Crystal  Symmetry  System  expt.  Theory  Result
magnesium chromite  I4₁/amd, tetragonal  -  a = 5.892, c = 8.317 Å (diffraction)  PBEsol  lattice constant a 5.927 Å; lattice constant c 8.109 Å
NiPd(101̄0) slab  P3̄m1, trigonal  7.0 Å film  -  PBE  magnetic moment 0.53 μB/atom